First-principles data

DFT-PBEsol gives Hf2Ni2Zn3 in C2/m a computed electronic band gap of 0.00 eV.
GAM gives ThSi2 in P6/mmm an atomic volume of 18.5 Å^3/atom. When it is measured, the volume is 20.38 Å³/atom (diffraction).
HSE06+D3(BJ) gives a 2D sheet of V2SnPt2Se10 in Cm (2L) a largest atomic spin magnetic moment of 1.603 μB.
DFT (r2SCAN) predicts that substitutional Ge on the As site (Ge_{As}) in Cs2SrCdAs2 in P-4m2 (1/16 substitution) has a total spin magnetic moment of the cell of 1 μB and a largest atomic spin magnetic moment of 0.487 μB.